We ran MACE-MPA-0 (machine-learned potential) on monoclinic ordered Hf0.25Ti0.75Si [P2_1/m] and found that its average volume per atom is 15.4 A^3/atom.
We ran DFT (r2SCAN) on trigonal Al2TiHf3C2 [P-3m1] (+1.5% biaxial strain in the (0001) plane) (remark: doubtful) and found that its strain energy is 7.553 meV/atom.
When Ru (at 4 GPa) is calculated with DFT (r2SCAN), the average volume per atom is 13.4 A^3/atom. In the lab, Ru (P63/mmc) at ambient pressure shows a volume of 13.57 Å³/atom (diffraction).
We ran PBE+U on orthorhombic Mn2TmCaO6 [Pmc2_1] and found that its ΔE_f is -2.81 eV/atom.
We ran PBE0+D4 on monoclinic CdCa5O6 [Cm] (-0.75% uniaxial strain along [100]) and found that its calculated lowest direct bandgap is 4.669 eV.
When CuZn [R-3m] (+0.75% biaxial strain in the (0001) plane) is calculated with DFT (PBEsol), the average volume per atom is 12.5 A^3/atom. In the lab, unstrained CuZn (Pm-3m) shows a volume of 12.77 Å³/atom (diffraction).
We ran DFT-LDA on rock-salt TiN [Fm-3m] (remark: without LO-TO splitting) and found that its ω_max(Γ) is 553 1/cm.
We ran DFT-LDA on wurtzite ZnS and found that its bulk modulus B_0 is 87 GPa. Measurements on ZnS (P63mc) find a bulk modulus of 76 GPa (single crystal).
When RbLiNb2Se6 [R32] is calculated with DFT (PBE), the volumetric mass density is 5.003 g/cc, the ⟨d_NN⟩ is 2.635 Å, the unit cell dimension a is 7.044 Å, the unit cell dimension c is 17.42 Å and the mean bond length between the Rb site and its 3 nearest neighbours is 3.223 Å.
When orthorhombic AlBN2 [Pmm2] (at 4.5 GPa) is calculated with r2SCAN+rVV10, the longest N–X distance (X = first-shell neighbor) is 1.551 Å and the ΔV/V is -8.778 %.
When hexagonal MoSSe [P-6m2] is calculated with HSE06@PBE, the calculated bandgap energy is 1.20 eV. Experiment gives MoSSe (Janus 1H monolayer, P3m1) an optical gap of 1.75 eV (monolayer, 77 K, photoluminescence).
We ran DFT-LDA on cubic HgF2 (at 2.5 GPa) and found that its hole eff. mass (directional harmonic avg.) is 2.184 m₀.
We ran DFT (PBEsol) on tetragonal FeMnCr4B4 [P4/m] and found that its average volume per atom is 8.6 A^3/atom.
When hcp Al [P6_3/mmc] is calculated with DFT (PBEsol), the average volume per atom is 16.3 A^3/atom. Experiment gives Al (Fm-3m) a volume of 16.60 Å³/atom (diffraction).
When IrCu2Al3 [Fmm2] is calculated with DFT (r2SCAN), the unit cell dimension a is 4.610 Å, the b-axis length is 8.296 Å, the unit cell dimension c is 8.594 Å, the volumetric mass density is 8.090 g/cc, the ⟨d_NN⟩ is 2.416 Å and the min. Cu–1NN distance is 2.305 Å.
When Sc2Se3 [Pnma] is calculated with DFT (r2SCAN), the hole eff. mass (directional harmonic avg.) is 0.526 m₀.